| formula | space group | theory | result | observed |
|---|---|---|---|---|
| As₂SeS₂ | Pmn2₁, #31 | r2SCAN+rVV10 | cell volume per atom 26.8 Å3/atom | - |
| calcite LuBO3 | R-3c | r2SCAN, quasi-harmonic to first order | α_c (300 K, r²SCAN) 12.0 ppm/K | linear thermal expansion coefficient = 11.69 10⁻⁶/K (along c, 293 K, high-temperature powder XRD) |